Simulation summary

Task: estimate the r2SCAN result for Ni3Cu3Al2 (P-4m2) (remark: doubtful: it includes the strain energy of another functional's geometry).
Answer: formation energy per atom -0.3 eV/atom

Q: What does PBE give for Sr2CaZr2O7 (I4mm)?
A: The formation energy per atom is -3.2 eV/atom.

Task: estimate the MACE-MPA-0 (machine-learned potential) result for Ge5Si9 (R3m).
Answer: formation energy per atom 0.0 eV/atom

Q: What does PBE give for RbSmFeS3 (Cmcm)?
A: The formation energy per atom is -1.6 eV/atom.

When BaAl4 (I4/mmm) is measured, the formation enthalpy is -28 kcal/mol (298 K).
Q: What does PBEsol give for BaAl4 (I4/mmm)?
A: The formation energy per atom is -0.3 eV/atom.

Q: What does PBE give for Mn₈Sr₃B₆ (Fmmm, no. 69)?
A: The formation energy per atom is 0.0 eV/atom.

Measurements on ZrCaO3 (Pnma) find a formation enthalpy of -1767 kJ/mol (298 K, Kubaschewski's thermochemical tables).
Task: estimate the MACE-MPA-0 (machine-learned potential) result for ZrCaO₃ (P4mm, no. 99) (remark: doubtful: it relaxed to a cell whose proportions differ from the given one's by over 8%).
Answer: formation energy per atom -3.3 eV/atom

Q: What does PBEsol give for NbGe₂Sb (R3m, no. 160)?
A: The formation energy per atom is 0.1 eV/atom.

Task: estimate the r2SCAN result for Ge₃C₂S₂ (P3, no. 143).
Answer: formation energy per atom 0.4 eV/atom

Task: estimate the LDA result for Fe₃Mn (Cmmm, no. 65).
Answer: formation energy per atom -0.1 eV/atom

Q: What does LAK give for Zr₃SiO₈ (P2/m, no. 10) (remark: doubtful: it includes the strain energy of another functional's geometry)?
A: The formation energy per atom is -3.4 eV/atom.

Q: What does PBE+U give for Gd2AuGa6Si4 (R-3m)?
A: The formation energy per atom is -0.3 eV/atom.

Task: estimate the PBE result for VNiBa₂O₆ (P4/mmm, no. 123).
Answer: formation energy per atom -2.1 eV/atom

Q: What does MACE-MPA-0 (machine-learned potential) give for PdCoSi₂ (Pmn2₁, no. 31)?
A: The formation energy per atom is -0.5 eV/atom.

Task: estimate the PBE result for TiCuW2 (R3m) (remark: doubtful: it includes the strain energy of another functional's geometry).
Answer: formation energy per atom 0.3 eV/atom

Task: estimate the PBEsol result for GaSbP₂ (P4̄m2, no. 115).
Answer: formation energy per atom 0.2 eV/atom

Task: estimate the PBEsol result for antiperovskite AlSc₃N.
Answer: formation energy per atom -1.2 eV/atom

Q: What does SevenNet-l3i5 (machine-learned potential) give for ordered GeS₁.₅Te₀.₅ (R3̄m, no. 166)?
A: The formation energy per atom is -0.1 eV/atom.

Q: What does PET-OMat-S (machine-learned potential) give for IrPdSi (P6̄2m, no. 189)?
A: The formation energy per atom is -0.6 eV/atom.

Q: What does SevenNet-0 (machine-learned potential) give for AlAuO₂ (R3̄m, no. 166)?
A: The formation energy per atom is -1.9 eV/atom.

Q: What does PET-OMat-S (machine-learned potential) give for FeMnCr₂ (P4/mmm, no. 123)?
A: The formation energy per atom is 0.1 eV/atom.

Task: estimate the LDA result for SnNiMn₅Ge (Amm2, no. 38) (remark: doubtful: it includes the strain energy of another functional's geometry).
Answer: formation energy per atom 0.1 eV/atom

Task: estimate the LDA result for Al₄CoIr (P4/mmm, no. 123).
Answer: formation energy per atom -0.6 eV/atom

When RhO2 (P42/mnm) is measured, the formation enthalpy is -245 kJ/mol (extrapolated from measurements at 850 to 1,050 K, at 298 K, from a solid-state electrochemical cell's emf).
Q: What does r2SCAN give for RhO₂ (Fm3̄m, no. 225) (remark: doubtful: it includes the strain energy of another functional's geometry)?
A: The formation energy per atom is -0.7 eV/atom.